Calculated properties

Crystal & Space group & Case & Functional & Remark & Result & measured \\
\hline
CeRuPO & P4/nmm & at 5 GPa & PBE & doubtful: the average over energy may be far from the value at the Fermi level itself, and can even change the other way & mean density of states in a window of roughly ±0.2 eV centred on EF 0.264 states/eV per atom; spin polarization P close to the Fermi level -3.84 % & - \\
yttrium sesquichloride (Y2Cl3) & C2/m & +2.4% biaxial strain in the (001) plane & PBE & - & strain energy 2.567 meV/atom; mean in-plane stress (negative in compression) 0.965 GPa & - \\
NbMoSe2Te2 & P-6m2 & at 3 GPa & vdW-DF-cx & - & average volume per atom 22 Å³ per atom & - \\
ordered ZrSe1.5Te0.5 & P3m1 & - & r2SCAN+D3(BJ) & - & formation energy from the elements -1.3 eV atom⁻¹ & - \\
Rb2WBr6 & Fm-3m & - & PBEsol & - & average volume per atom 31 Å³ per atom & volume = 32.06 Å³/atom (diffraction) \\
Fe-Pd compound Fe4Pd & I4/mmm & - & PBEsol & - & net magnetization 2.2 Bohr magnetons per atom & - \\
Au-Cu-In-Sn compound Au2CuIn3Sn6 & P3m1 & +1.6% biaxial strain in the (0001) plane, other dimensions held & BLYP & - & calculated band gap 0.0 eV & - \\
sodium molybdenum sulfide NaMoS3 & Pm-3m & - & PET-MAD-S 1.6 (machine-learned potential) & - & longitudinal sound velocity vl (polycrystalline) 5.992 km/s; transverse wave speed cT in a polycrystalline solid 2.472 km/s; θD^el 300.3 K & - \\